Relaxed structures from a DFT study of 2H-MoS2 (P63/mmc) with I on 1% of the S sites (3.7×10²⁰ cm⁻³); bulk layered crystal, periodic array of neutral dopants, at the undoped r2SCAN+rVV10 lattice

They can include metastable forms, forms that only their symmetry keeps from distorting, and reference structures, such as a clean host or a free molecule. Many lattices were held, and may come from another functional.

A doped cell (1 I, 50 Mo and 99 S atoms, net moment 0.9 μB), relaxed in r2SCAN+rVV10 on the undoped crystal's lattice:
150
Lattice="0 0 -12.4361 7.933 -13.7404 0 -7.933 -13.7404 0" pbc="T T T"
S 0 -23.811 -10.916
S -1.589 -21.058 -10.9
S 1.589 -21.058 -10.9
S -3.171 -18.319 -10.89
S 0 -18.316 -10.889
S 3.171 -18.319 -10.89
S -4.752 -15.58 -10.9
S -1.583 -15.575 -10.889
S 1.583 -15.575 -10.889
S 4.752 -15.58 -10.9
S -6.342 -12.827 -10.916
S -3.162 -12.827 -10.9
S 0 -12.827 -10.89
S 3.162 -12.827 -10.9
S 6.342 -12.827 -10.916
S -4.751 -10.071 -10.907
S -1.582 -10.075 -10.89
S 1.582 -10.075 -10.89
S 4.751 -10.071 -10.907
S -3.17 -7.325 -10.89
S 0 -7.328 -10.886
S 3.17 -7.325 -10.89
S -1.588 -4.585 -10.89
S 1.588 -4.585 -10.89
S 0 -1.842 -10.907
Mo 0 -25.649 -9.361
Mo -1.592 -22.896 -9.356
Mo 1.592 -22.896 -9.356
Mo -6.345 -14.663 -9.356
Mo 6.345 -14.663 -9.356
Mo -4.754 -11.906 -9.356
Mo 4.754 -11.906 -9.356
Mo -3.175 -20.151 -9.333
Mo 0 -20.151 -9.337
Mo 3.175 -20.151 -9.333
Mo -4.759 -17.407 -9.333
Mo -1.586 -17.404 -9.329
Mo 1.586 -17.404 -9.329
Mo 4.759 -17.407 -9.333
Mo -3.172 -14.657 -9.337
Mo 0 -14.657 -9.329
Mo 3.172 -14.657 -9.337
Mo -1.585 -11.908 -9.333
Mo 1.585 -11.908 -9.333
Mo -3.171 -9.159 -9.336
Mo 0 -9.16 -9.328
Mo 3.171 -9.159 -9.336
Mo -1.586 -6.413 -9.328
Mo 1.586 -6.413 -9.328
Mo 0 -3.667 -9.336
S 0 -23.803 -7.814
S -1.587 -21.073 -7.782
S 1.587 -21.073 -7.782
S -3.174 -18.321 -7.772
S 0 -18.323 -7.771
S 3.174 -18.321 -7.772
S -4.763 -15.571 -7.782
S -1.589 -15.571 -7.771
S 1.589 -15.571 -7.771
S 4.763 -15.571 -7.782
S -6.335 -12.831 -7.814
S -3.176 -12.822 -7.782
S 0 -12.823 -7.772
S 3.176 -12.822 -7.782
S 6.335 -12.831 -7.814
S -4.764 -10.079 -7.788
S -1.588 -10.077 -7.773
S 1.588 -10.077 -7.773
S 4.764 -10.079 -7.788
S -3.175 -7.33 -7.773
S 0 -7.328 -7.768
S 3.175 -7.33 -7.773
S -1.586 -4.578 -7.773
S 1.586 -4.578 -7.773
S 0 -1.827 -7.788
I 0 -25.649 -5.102
S -1.606 -22.862 -4.655
S 1.606 -22.862 -4.655
S -3.176 -20.146 -4.653
S 0 -20.144 -4.651
S 3.176 -20.146 -4.653
S -4.755 -17.41 -4.653
S -1.586 -17.404 -4.653
S 1.586 -17.404 -4.653
S 4.755 -17.41 -4.653
S -6.322 -14.692 -4.655
S -3.166 -14.661 -4.651
S 0 -14.657 -4.653
S 3.166 -14.661 -4.651
S 6.322 -14.692 -4.655
S -4.717 -11.911 -4.655
S -1.58 -11.909 -4.653
S 1.58 -11.909 -4.653
S 4.717 -11.911 -4.655
S -3.172 -9.16 -4.654
S 0 -9.161 -4.658
S 3.172 -9.16 -4.654
S -1.587 -6.412 -4.658
S 1.587 -6.412 -4.658
S 0 -3.665 -4.654
Mo 0 -23.752 -3.101
Mo -1.591 -21.055 -3.09
Mo 1.591 -21.055 -3.09
Mo -3.172 -18.32 -3.093
Mo 0 -18.317 -3.094
Mo 3.172 -18.32 -3.093
Mo -4.751 -15.583 -3.09
Mo -1.583 -15.574 -3.094
Mo 1.583 -15.574 -3.094
Mo 4.751 -15.583 -3.09
Mo -6.29 -12.857 -3.101
Mo 6.29 -12.857 -3.101
Mo -3.16 -12.827 -3.09
Mo 0 -12.826 -3.093
Mo 3.16 -12.827 -3.09
Mo -4.759 -10.076 -3.097
Mo -1.584 -10.075 -3.096
Mo 1.584 -10.075 -3.096
Mo 4.759 -10.076 -3.097
Mo -3.171 -7.327 -3.096
Mo 0 -7.328 -3.1
Mo 3.171 -7.327 -3.096
Mo -1.587 -4.583 -3.096
Mo 1.587 -4.583 -3.096
Mo 0 -1.832 -3.097
S 0 -25.649 -1.62
S -1.589 -22.891 -1.533
S 1.589 -22.891 -1.533
S -3.179 -20.148 -1.533
S 0 -20.144 -1.531
S 3.179 -20.148 -1.533
S -4.759 -17.412 -1.533
S -1.586 -17.404 -1.535
S 1.586 -17.404 -1.535
S 4.759 -17.412 -1.533
S -6.339 -14.663 -1.533
S -3.166 -14.661 -1.531
S 0 -14.658 -1.535
S 3.166 -14.661 -1.531
S 6.339 -14.663 -1.533
S -4.75 -11.911 -1.533
S -1.58 -11.905 -1.533
S 1.58 -11.905 -1.533
S 4.75 -11.911 -1.533
S -3.173 -9.16 -1.54
S 0 -9.157 -1.539
S 3.173 -9.16 -1.54
S -1.584 -6.414 -1.539
S 1.584 -6.414 -1.539
S 0 -3.665 -1.54
